Calculated properties

PtPdTa6 (space group Pm-3), +1.6% axial strain in the [111] direction by r2SCAN meta-GGA -> unit-cell parameter a 5.178 angstrom, ρ_calc 16.59 g/cm³, average distance from each atom to its closest neighbor 2.659 angstrom, minimum first-shell coordination distance d_min of Pt 2.881 angstrom, distance from platinum to the furthest atom in its first coordination sphere 2.907 angstrom, mean transverse normal strain -0.545 %
IrRu (space group P-3m1), -1% isotropic strain within the (0001) plane by r2SCAN meta-GGA -> unit-cell parameter a 2.696 angstrom, c lattice constant 8.738 angstrom, ρ_calc 17.70 g/cm³, average distance from each atom to its closest neighbor 2.642 angstrom, minimum first-shell coordination distance d_min of Ir 2.678 angstrom, distance from iridium to the furthest atom in its first coordination sphere 2.769 angstrom
Cd6BeTe7 (space group R3) by r2SCAN meta-GGA -> unit-cell parameter a 12.00 angstrom, c lattice constant 11.13 angstrom, ρ_calc 5.656 g/cm³, average distance from each atom to its closest neighbor 2.702 angstrom
CuAuPtSc (space group Pmmm) by r2SCAN meta-GGA (remark: doubtful) -> unit-cell parameter a 3.897 angstrom, c lattice constant 4.148 angstrom
MoNb4Si3C8 (space group P3m1), -0.8% isotropic strain within the (0001) plane by r2SCAN meta-GGA -> unit-cell parameter a 3.196 angstrom, c lattice constant 22.53 angstrom, ρ_calc 5.398 g/cm³, average distance from each atom to its closest neighbor 1.975 angstrom, minimum first-shell coordination distance d_min of Si 1.913 angstrom, distance from silicon to the furthest atom in its first coordination sphere 1.942 angstrom
GaLiS2 (space group Fdd2) by DFT (PBEsol) -> unit-cell parameter a 7.908 angstrom, unit cell dimension b 7.910 angstrom, c lattice constant 10.28 angstrom, ρ_calc 2.908 g/cm³, average distance from each atom to its closest neighbor 2.329 angstrom; vs experiment: GaLiS2 (Pna21): density = 2.94 g/cm³ (calculated X-ray density)
Li2RbCsSiO4 (space group P-1) by r2SCAN meta-GGA -> unit-cell parameter a 5.527 angstrom, unit cell dimension b 5.737 angstrom, c lattice constant 8.813 angstrom, ρ_calc 4.020 g/cm³, average distance from each atom to its closest neighbor 1.991 angstrom
MoSe2 (space group P-6m2), at 2 gigapascals by HSE06+D3 -> unit-cell parameter a 3.241 angstrom, c lattice constant 19.56 angstrom, ρ_calc 7.108 g/cm³, average distance from each atom to its closest neighbor 2.498 angstrom, minimum first-shell coordination distance d_min of Mo 2.498 angstrom, distance from molybdenum to the furthest atom in its first coordination sphere 2.499 angstrom; vs experiment: MoSe2 (P63/mmc) at ambient pressure: density = 6.9 g/cm³
XeF2 (space group I4/mmm), -1.5% axial strain in the [001] direction by HSE06+D3 -> unit-cell parameter a 4.406 angstrom, c lattice constant 7.043 angstrom, ρ_calc 4.111 g/cm³, average distance from each atom to its closest neighbor 1.995 angstrom, minimum first-shell coordination distance d_min of F 1.995 angstrom, distance from fluorine to the furthest atom in its first coordination sphere 1.995 angstrom; vs experiment: unstrained XeF2 (I4/mmm): a = 4.315, c = 6.99 Å (diffraction); unstrained XeF2 (body-centred tetragonal, I4/mmm): density = 4.32 g/cm³ (298 K)
Al3Co6Y2B (space group P-6m2), -3% axial strain in the [0001] direction by DFT (PBEsol) -> unit-cell parameter a 5.230 angstrom, c lattice constant 6.750 angstrom, ρ_calc 6.472 g/cm³, average distance from each atom to its closest neighbor 2.300 angstrom, minimum first-shell coordination distance d_min of B 2.082 angstrom, distance from boron to the furthest atom in its first coordination sphere 2.082 angstrom
Pd7Ni2Sn2Sb (space group P-3m1) by r2SCAN meta-GGA -> unit-cell parameter a 4.436 angstrom, c lattice constant 10.91 angstrom, ρ_calc 10.91 g/cm³, average distance from each atom to its closest neighbor 2.683 angstrom, minimum first-shell coordination distance d_min of Sn 2.701 angstrom, distance from tin to the furthest atom in its first coordination sphere 3.191 angstrom
HfWCSi (space group R3m), at 5 GPa by r2SCAN meta-GGA -> unit-cell parameter a 3.217 angstrom, c lattice constant 18.61 angstrom, ρ_calc 12.02 g/cm³, average distance from each atom to its closest neighbor 2.276 angstrom, minimum first-shell coordination distance d_min of Hf 2.233 angstrom, distance from hafnium to the furthest atom in its first coordination sphere 2.233 angstrom
Bi4MgO8 (space group P-1) by HSE06 hybrid DFT -> unit-cell parameter a 6.270 angstrom, unit cell dimension b 6.250 angstrom, c lattice constant 6.470 angstrom, ρ_calc 8.284 g/cm³, average distance from each atom to its closest neighbor 2.137 angstrom
FeIr4In3 (space group P4/mmm), +1.2% biaxial strain in the (001) plane by DFT (PBEsol) -> unit-cell parameter a 4.269 angstrom, c lattice constant 6.956 angstrom, ρ_calc 15.31 g/cm³, average distance from each atom to its closest neighbor 2.726 angstrom, minimum first-shell coordination distance d_min of Ir 2.697 angstrom, distance from iridium to the furthest atom in its first coordination sphere 3.019 angstrom
Ag2AlNaCl6 (space group R3), at 6 gigapascals by DFT (PBEsol) -> unit-cell parameter a 6.450 angstrom, c lattice constant 15.93 angstrom, ρ_calc 4.152 g/cm³, average distance from each atom to its closest neighbor 2.345 angstrom, ⟨d⟩ from the Al site to its 6 NNs 2.281 angstrom
Ruddlesden-Popper SnSr2O4 (space group I4/mmm), -1% axial strain in the [110] direction by HSE06 hybrid DFT -> unit-cell parameter a 4.045 angstrom, c lattice constant 12.64 angstrom, ρ_calc 5.747 g/cm³, average distance from each atom to its closest neighbor 2.143 angstrom, minimum first-shell coordination distance d_min of Sn 2.023 angstrom, distance from tin to the furthest atom in its first coordination sphere 2.061 angstrom; vs experiment: unstrained SnSr2O4 (K2MgF4 type, I4/mmm): a = 4.037, c = 12.53 Å
C6H8N10O10 (space group P-1), -1.6% biaxial strain in the (010) plane by HSE06+D3 -> unit-cell parameter a 6.590 angstrom, unit cell dimension b 6.834 angstrom, c lattice constant 8.046 angstrom, ρ_calc 1.875 g/cm³, average distance from each atom to its closest neighbor 1.202 angstrom, minimum first-shell coordination distance d_min of H 1.021 angstrom; vs experiment: C6H8N10O10 (P-1): a = 6.713, b = 6.77, c = 8.138 Å (173 K, X-ray diffraction, on the paper's own axes)
C5H16N2O10P2 (space group P-1), at 2 gigapascals by rVV10 -> unit-cell parameter a 6.716 angstrom, unit cell dimension b 9.304 angstrom, c lattice constant 10.32 angstrom, ρ_calc 1.891 g/cm³, average distance from each atom to its closest neighbor 1.144 angstrom, minimum first-shell coordination distance d_min of O 0.982 angstrom
Nb3HfO8 (space group R-3m), -1% isotropic strain within the (0001) plane by r2SCAN meta-GGA -> unit-cell parameter a 3.550 angstrom, c lattice constant 34.11 angstrom, ρ_calc 7.830 g/cm³, average distance from each atom to its closest neighbor 2.141 angstrom
cubic double perovskite TaBiBa2O6, at 5 gigapascals by HSE06 hybrid DFT -> unit-cell parameter a 8.498 angstrom, ρ_calc 8.231 g/cm³, average distance from each atom to its closest neighbor 2.208 angstrom, minimum first-shell coordination distance d_min of Ta 1.969 angstrom, distance from tantalum to the furthest atom in its first coordination sphere 1.969 angstrom, volume change -3.236 %
ordered In0.75Ga0.25Te, sheet, uniaxially strained by -1.5% along a shortest lattice vector by r2SCAN meta-GGA -> unit-cell parameter a 4.206 angstrom, unit cell dimension b 7.432 angstrom, average distance from each atom to its closest neighbor 2.733 angstrom, thickness excluding van der Waals radii 5.554 angstrom, minimum first-shell coordination distance d_min of Ga 2.635 angstrom, distance from gallium to the furthest atom in its first coordination sphere 2.708 angstrom
Pd4Pt2La2B (space group I4/mmm) by r2SCAN meta-GGA -> unit-cell parameter a 6.069 angstrom, c lattice constant 8.579 angstrom, ρ_calc 11.61 g/cm³, average distance from each atom to its closest neighbor 2.376 angstrom, minimum first-shell coordination distance d_min of La 3.035 angstrom, distance from lanthanum to the furthest atom in its first coordination sphere 3.035 angstrom
C4H4N8 (space group P21/c) by r2SCAN+D3(BJ) -> unit-cell parameter a 7.417 angstrom, unit cell dimension b 5.254 angstrom, c lattice constant 9.263 angstrom, ρ_calc 1.678 g/cm³, average distance from each atom to its closest neighbor 1.186 angstrom, ∠(a, c) of the conventional cell 115.8 deg; vs experiment: a = 7.488, b = 5.266 Å (single crystal, 93 K, single-crystal X-ray diffraction, on the paper's own axes)
SiCl3 (space group R-3), -2.4% isotropic strain within the (0001) plane by HSE06+D3 -> unit-cell parameter a 6.260 angstrom, c lattice constant 21.36 angstrom, ρ_calc 1.848 g/cm³, average distance from each atom to its closest neighbor 2.026 angstrom, minimum first-shell coordination distance d_min of Cl 2.026 angstrom, distance from chlorine to the furthest atom in its first coordination sphere 2.026 angstrom
Ir2Mo5Ti (space group P-4m2) by r2SCAN meta-GGA -> unit-cell parameter a 4.986 angstrom, c lattice constant 4.946 angstrom, ρ_calc 12.32 g/cm³, average distance from each atom to its closest neighbor 2.538 angstrom, minimum first-shell coordination distance d_min of Mo 2.473 angstrom, distance from molybdenum to the furthest atom in its first coordination sphere 3.084 angstrom
baddeleyite (ZrO2), -4.5% axial strain in the [001] direction by r2SCAN meta-GGA -> unit-cell parameter a 5.146 angstrom, unit cell dimension b 5.301 angstrom, c lattice constant 5.093 angstrom, ρ_calc 5.952 g/cm³, average distance from each atom to its closest neighbor 2.082 angstrom, minimum first-shell coordination distance d_min of O 2.052 angstrom; vs experiment: ZrO2 (P21/c): a = 5.147, b = 5.204, c = 5.313 Å (X-ray powder diffraction, on the paper's own axes); unstrained ZrO2 (baddeleyite, P21/c): density = 5.89 g/cm³
Mo3W2Nb4 (space group P-3m1) by r2SCAN meta-GGA -> unit-cell parameter a 4.544 angstrom, c lattice constant 8.391 angstrom, ρ_calc 11.37 g/cm³, average distance from each atom to its closest neighbor 2.742 angstrom
B20 RuGe by r2SCAN meta-GGA -> unit-cell parameter a 4.857 angstrom, ρ_calc 10.07 g/cm³, average distance from each atom to its closest neighbor 2.450 angstrom; vs experiment: a = 4.85 Å (cubic)
ordered Ga0.5Al0.5P (space group C2/m) by r2SCAN meta-GGA -> unit-cell parameter a 13.08 angstrom, unit cell dimension b 3.850 angstrom, c lattice constant 6.666 angstrom, ρ_calc 3.186 g/cm³, average distance from each atom to its closest neighbor 2.296 angstrom, ∠(a, c) of the conventional cell 99.79 deg
Ni3CoGe2 (space group P4mm), +0.8% isotropic strain within the (001) plane by r2SCAN meta-GGA -> unit-cell parameter a 3.478 angstrom, c lattice constant 5.969 angstrom, ρ_calc 8.743 g/cm³, average distance from each atom to its closest neighbor 2.310 angstrom, minimum first-shell coordination distance d_min of Co 2.279 angstrom, distance from cobalt to the furthest atom in its first coordination sphere 2.721 angstrom
Ni3IrZr2Si4 (space group P-4m2), +1% isotropic strain within the (001) plane by r2SCAN meta-GGA -> unit-cell parameter a 3.884 angstrom, c lattice constant 9.326 angstrom, ρ_calc 7.826 g/cm³, average distance from each atom to its closest neighbor 2.391 angstrom, minimum first-shell coordination distance d_min of Zr 2.955 angstrom, distance from zirconium to the furthest atom in its first coordination sphere 3.353 angstrom
HgAsP (space group P3m1) by DFT (PBEsol) -> unit-cell parameter a 3.412 angstrom, c lattice constant 6.879 angstrom, ρ_calc 7.339 g/cm³, average distance from each atom to its closest neighbor 2.683 angstrom